CsPSSe$_2$ (space group Immm)
functional: PBEsol+D3(BJ)
remark: doubtful: it relaxed to a cell whose proportions differ from the given one's by over 8%
calculated minimum direct band gap: 0.883 eV

strontium monotelluride (SrTe) (space group P6$_3$/mmc), external pressure of 6 GPa
functional: DD-r²SCANH
calculated minimum direct band gap: 3.072 eV
observed: SrTe (Fm-3m) at ambient pressure: smallest direct gap 3.6 eV (optical spectroscopy)